First-principles data

Calculations on InSbO<sub>4</sub> (I4<sub>1</sub>md) with HSE06 yield a calculated bandgap of 2.27 eV.
With HSE06, we obtain for ScGaO3 (R3c) a calculated bandgap of 5.72 eV.
With HSE06, we obtain for CaPb4(PO4)3(OH) (P63) a calculated bandgap of 5.16 eV.
With HSE06, we obtain for Y<sub>3</sub>Sb<sub>5</sub>O<sub>12</sub> (I-43m) a calculated bandgap of 4.19 eV.
Calculations on Li<sub>5</sub>TaO<sub>5</sub> (C2/m) with DD-r2SCANH with spin-orbit coupling yield a calculated bandgap of 6.86 eV.
Calculations on NaBaBiCl<sub>6</sub> (P312) with HSE06 yield a calculated bandgap of 4.86 eV.
With HSE06, we obtain for RbFeZnAs<sub>2</sub> (I-4m2) a calculated bandgap of 0.86 eV.
With HSE06, we obtain for CsClF2 (P4/mmm) a calculated bandgap of 4.91 eV.
With HSE06, we obtain for delafossite AgAlO<sub>2</sub> (R-3m) a calculated bandgap of 2.80 eV. As measured, it has a band gap of 3.2 eV (3-layer polytype, powder, diffuse reflectance).
With HSE06, we obtain for CsGaCl<sub>4</sub> (I4<sub>1</sub>/a) a calculated bandgap of 6.02 eV.
Calculations on IrSCl (Pmmn) (start: r²SCAN) with GW (G0W0@r2SCAN) yield a calculated bandgap of 1.01 eV.
With HSE06, we obtain for AgAsSe (P-3m1) a calculated bandgap of 0.00 eV.
Calculations on Bi<sub>2</sub>SeS<sub>2</sub> (R-3m) with HSE06 yield a calculated bandgap of 1.41 eV.
Calculations on Ca<sub>2</sub>BCF<sub>3</sub> (Cmce) with HSE06 yield a calculated bandgap of 1.82 eV.
Calculations on LiY(CN<sub>2</sub>)<sub>2</sub> (Pbcn) with HSE06 yield a calculated bandgap of 4.68 eV.
With HSE06, we obtain for spinel Cd<sub>2</sub>SiO<sub>4</sub> a calculated bandgap of 2.88 eV.
With DD-r2SCANH with spin-orbit coupling, we obtain for LuInGa<sub>2</sub>O<sub>6</sub> (P31m) a calculated bandgap of 4.93 eV.
With HSE06, we obtain for LuTiO3Br (C2/m) a calculated bandgap of 4.23 eV.
Calculations on LiIn<sub>2</sub> (F-43m) with r2SCAN yield a calculated bandgap of 0.00 eV.
Calculations on SiO<sub>2</sub> (C2/m) with r2SCAN+rVV10 yield a calculated bandgap of 6.36 eV. As measured, SiO2 (phase not stated) has a band gap of 9.0 eV (300 K).
With r2SCAN+rVV10, we obtain for KNaSn2Br6 (R3) a calculated bandgap of 2.39 eV.
Calculations on Cs2Rb3AgSb2 (R-3m) with r2SCAN+rVV10 yield a calculated bandgap of 1.35 eV.
With evGW0, we obtain for SrZn<sub>2</sub>As<sub>2</sub> (P-3m1) a calculated bandgap of 1.33 eV.
With HSE06, we obtain for ICl<sub>3</sub> (P-1) a calculated bandgap of 2.49 eV.
Calculations on MgSb<sub>2</sub>O<sub>6</sub> (P-31m) with HSE06 yield a calculated bandgap of 4.27 eV. Experiment gives MgSb2O6 (P42/mnm) an optical gap of 4.05 eV (the middle of three measurements from 3.86 to 4.3 eV, at an unstated temperature).
With HSE06, we obtain for SrReCdH7 (Imm2) a calculated bandgap of 2.74 eV.
With r2SCAN, we obtain for K34Cd5SiO24 (P31m) a calculated bandgap of 2.01 eV.
With HSE06, we obtain for Cs<sub>2</sub>HgBr<sub>4</sub> (Pnma) a calculated bandgap of 3.52 eV.
Calculations on cinnabar (HgS) with r2SCAN+rVV10 yield a calculated bandgap of 1.64 eV. As measured, it has a band gap of 2.1 eV (cinnabar (alpha), direct).
With HSE06, we obtain for TlScTe<sub>2</sub> (R-3m) a calculated bandgap of 0.51 eV.
Calculations on antiperovskite Sr<sub>3</sub>PN (Pm-3m) with HSE06 yield a calculated bandgap of 1.30 eV.
With HSE06, we obtain for PbBeGeO<sub>4</sub> (I-4) a calculated bandgap of 4.67 eV.